Within HSE, CuLuTeSe in P3m1 is found to have a calculated Eg^dir of 2.61 eV. InNa₅S₂ in P4/nmm was studied in r2SCAN+rVV10, where its average volume per atom equals 23.6 Å^3/atom. Within r2SCAN+rVV10, Ca3GeTe4 in R3m is found to have an E_f of -1.44 eV/atom. BaCd2P2 in P-3m1 was studied in DD-RSH-CAM with spin-orbit coupling, where its calculated excess of the smallest direct bandgap over the fundamental bandgap at the DD-RSH-CAM level equals 0.00 eV. Within r²SCAN, K5Li5Sb2 in R-3m is found to have a total magnetic moment per atom of 0.00 μ_B/atom. Within r²SCAN, Ni₂CaSrP₂ in P-6m2 is found to have a r2SCAN square-wire resistivity ρ (w = 8 nm, T = 300 K) of 19.5 μΩ-cm. K₂SbTe₃ in P4/nmm (species: O2) was studied in r2SCAN+rVV10, where its energy release (−ΔE) on reactive uptake of O₂ equals 4.67 eV per molecule and its relative mass taken up as O₂ in the first step equals 2.1 %. Within r²SCAN, AgNbO3 in R3c is found to have an E_f of -2.08 eV/atom. Ge₂SCl₂ in Cmcm was studied in r2SCAN+rVV10, where its calculated Kane energy EP of the lowest direct interband transition equals 3.17 eV and its calculated absorption onset relative to the band gap equals 0.00 eV. O3-NaRhO2 in R-3m was studied in HSE, where its calculated band gap Eg equals 3.22 eV. Measurements on it find a band gap of 1.8 eV (298 K, UV-vis diffuse reflectance). Within r²SCAN, CsSrF3 in Pm-3m is found to have a calculated Eg^dir of 7.18 eV. Within G0W0@r2SCAN (with r2SCAN's spin-orbit coupling added), sodium tetraiodoindate in I-4 is found to have a calculated G0W0+SOC direct band gap of 4.38 eV and a calculated difference between the direct and fundamental band gaps (G0W0+SOC) of 0.00 eV. RbLaO2 in R-3m was studied in r²SCAN, where its mass density equals 5.38 g/cm³, its formation energy ΔEcp relative to the most competing phases equals -102 meV/atom and its crystal binding energy relative to isolated atoms equals 5.42 eV/atom. Within PBEsol, from the optical spectrum, ZnCuBaP₂ in I-4m2 (wavelength: 633, thickness: 10) is found to have an intraband plasma energy ħω_p of 3.66 eV. KSiP in P6₃mc was studied in r²SCAN, where its E_f equals -0.33 eV/atom. Within HSE, InYSb₂O₈ in P2/c is found to have a total magnetic moment per atom of 0.00 μ_B/atom. Within r2SCAN+rVV10, In₂CdTe₃Se in P1 is found to have a conduction-band density of states effective mass of 0.14 m0, a m*e along the lightest axis of 0.12 m0, a largest principal value of the conduction-band effective mass tensor of 0.19 m0, a splitting between the lowest and next conduction bands at the conduction band minimum of 0.93 eV, a m*_DOS,h of 1.30 m0 and a minimum eigenvalue of the hole effective-mass tensor of 0.42 m0. Pt₂ThB₂C in I4/mmm was studied in isotropic Eliashberg theory in PBEsol, where its isotropic Eliashberg Tc equals 8.6 K. Measurements on it find a superconducting temperature of 6.5 K (LuNi2B2C type). Bi₂Ni₂ZrMg in I-42d was studied in r2SCAN+rVV10, where its conduction-band density of states effective mass equals 2.03 m0, its m*e along the lightest axis equals 0.54 m0, its largest principal value of the conduction-band effective mass tensor equals 3.68 m0, its splitting between the lowest and next conduction bands at the conduction band minimum equals 0.14 eV, its m*_DOS,h equals 0.33 m0 and its minimum eigenvalue of the hole effective-mass tensor equals 0.24 m0. Within r²SCAN, MnTlTe₂ in I-4m2 is found to have a largest local moment of 4.15 Bohr magnetons, a saturation magnetic polarisation Js of 0.36 T, an absolute spin polarisation at the Fermi level of 99 % and a lowest energy among non-FM spin configurations, referenced to FM of 28 meV per magnetic atom. Within r2SCAN+rVV10, barium metavanadate in C2/m is found to have a total magnetic moment per atom of 0.00 μ_B/atom. Pd₃YB in Pm-3m was studied in r²SCAN, where its E_f equals -0.63 eV/atom. Within r2SCAN+rVV10, CaInBr3 in Cmcm is found to have a total magnetic moment per atom of 0.00 μ_B/atom. Cu₂CsCl₃ in Cmcm was studied in the Bethe-Salpeter equation (on r2SCAN's bands), where its ΔEST equals 212.0 meV, its BSE binding energy of the lowest singlet exciton equals 0.924 eV and its offset above S1 of the lowest singlet exciton that is not optically dark equals 0.000 meV. TlF in Cmcm was studied in r2SCAN+rVV10, where its total magnetic moment per atom equals 0.00 μ_B/atom. Ti₂HgSi₂N₅ in R-3m was studied in r2SCAN+rVV10, where its total magnetic moment per atom equals 0.00 μ_B/atom. Cu₃RbBr₄ in I222 was studied in DD-r2SCANH with spin-orbit coupling, where its offset of the lowest direct gap above the band gap computed with DD-r²SCANH equals 0.49 eV. CsICl2 in R-3m was studied in r2SCAN+rVV10, where its pressure derivative of the average refractive index (dn/dP) equals 49.10 10⁻³ per GPa, its largest stress-optical coefficient equals 33.26 per TPa, its max. AOFM for longitudinal acoustic waves equals 71.1 10⁻¹⁵ s³/kg and its max. Brillouin FOM (n⁷p²/ρv) equals 925.4 10⁻⁹ m² s/kg. SrB2C2 in P4/mbm was studied in r2SCAN+rVV10, where its average volume per atom equals 11.8 Å^3/atom. Ti6AuIn in Fm-3m was studied in r²SCAN, where its total magnetic moment per atom equals 0.99 μ_B/atom. magnesium zirconate in R3c (temperature: 300) was studied in Boltzmann equation in PET-OMAD (on a structure that the potential relaxed and DFT didn't), where its thermal-conductivity-weighted median phonon mean free path at room temperature from the BTE with a machine-learning interatomic potential equals 41.1 nm. Within r2SCAN+rVV10, ferruccite (NaBF4) in Cmcm is found to have a mass density of 2.70 g/cm³, a formation energy ΔEcp relative to the most competing phases of -201 meV/atom and a crystal binding energy relative to isolated atoms of 5.04 eV/atom. As measured, it has a density of 2.47 g/cm³ (orthorhombic, 293 K).